compound	symmetry	case	method	result	expt.
α-GeSe	-	-	DFT (LDA)	theoretical lowest direct bandgap 0.763 eV	smallest direct gap = 1.15 eV (single crystal, room-temperature absorption)
ordered Mg₀.₁₂₅Zn₀.₈₇₅Te	I4̄2m, #121	-	DFT (LDA)	theoretical lowest direct bandgap 1.262 eV	-
CdZnTe2	P-4m2	-	DFT-HSE06	theoretical lowest direct bandgap 1.748 eV; median optical transition energy 5.258 eV	-
ordered Si₀.₂₅Ge₀.₇₅	P3m1, #156	(0001) in-plane biaxial strain of -1.5%	HSEsol	theoretical lowest direct bandgap 0.981 eV	-
Rb₂PdNiH₆	P3̄m1, #164	with the lattice vectors of K₂PdNiH₆	BLYP	theoretical lowest direct bandgap 0.180 eV	-
PdTeO3	P21/m	-	DFT-HSE06	theoretical lowest direct bandgap 2.425 eV; median optical transition energy 7.085 eV	-
In₂GaAlN₄	Imm2, #44	(001) in-plane biaxial strain of +2%	PBEsol+D3	theoretical lowest direct bandgap 0.752 eV	-
Pb₂SnTiO₆	R3m, #160	-	DFT-r2SCAN	theoretical lowest direct bandgap 3.134 eV	-
C20H8S2	P21/c	at 6 GPa	r2SCAN+rVV10	theoretical lowest direct bandgap 2.083 eV	-
Cd₃BeSeTe₃	P3m1, #156	-	GW (G0W0 from HSE06)	theoretical lowest direct bandgap 1.821 eV	-
thiourea (CH4N2S)	Pnma	-	HSE06+D3	theoretical lowest direct bandgap 4.669 eV	-
orthorhombic Sr₂Ge	Pnma, #62	with the lattice vectors of Sr₂Si	HSE06@PBE	theoretical lowest direct bandgap 0.848 eV	-